Calculated properties

[DFT (r2SCAN)] orthorhombic intermetallic La3LuCo4Sn2 (Amm2, No. 38), at a pressure of 4.5 GPa (remark: doubtful: it relaxed to a cell whose proportions differ from the given one's by over 8%): volume = 21 Å³/atom
[DFT (PBEsol)] Cu6BiSbSe8 (Amm2), +2.4% biaxial strain in the (001) plane: volume = 23 Å³/atom
[hybrid DFT (HSE06)] tetragonal intermetallic CuPtPd4Au2 (I4/mmm, No. 139): volume = 15 Å³/atom
[DFT (PBEsol)] corundum-type Ti2O3 (R-3c): volume = 10 Å³/atom; vs experimental value: volume 10.53 Å³/atom (diffraction)